compound  space group  case  functional  remark  result  observed
SnGe8C3  Pmm2  -  DFT-PBEsol  -  DOS near EF (about ±0.4 eV) 0.251 states/eV per atom  -
Ga4AlN5  I-4m2  at 4 GPa  TM  -  computed E_gap 2.2 eV  Al0.2Ga0.8N (alloy, wurtzite, P63mc): band gap = 3.88 eV (film, 295 K, optical transmission)
ZrFeIrIn  F-43m  -  DFT-HSE06  -  computed lowest direct band-gap energy E_dir 1.010 eV; polycrystalline shear modulus in the Voigt-Reuss-Hill approximation 115.6 GPa; Young's modulus E in the Hill approximation 288.8 GPa; elastic stiffness constant C11 309.4 GPa; elastic stiffness constant C12 133.3 GPa; elastic stiffness constant C44 138.7 GPa  -
PbB2Se2S2  C2  -  DFT (LDA)  -  average volume per atom 19 Å^3/atom  -
titanium monofluoride (TiF)  R-3m  at 3 GPa  HSE06+D3(BJ)  -  DOS near EF (about ±0.2 eV) 0.211 states/eV per atom; average electron speed at the Fermi level 1.412 10⁵ m/s  -
In2S2BrI  Cm  -  DFT (LDA)  -  bulk modulus B 23 GPa  -
rutile SnO2  P42/mnm  +1.5% biaxial strain in the (100) plane  PBEsol+D3(BJ)-ATM+SOC  -  average volume per atom 12 Å^3/atom  unstrained SnO2 (P42/mnm): volume = 11.91 Å³/atom (diffraction)
Sr2LuSbO6  C2/m  -  MS0  doubtful  direction-averaged hole mass mh (harmonic mean) 1.403 mₑ  -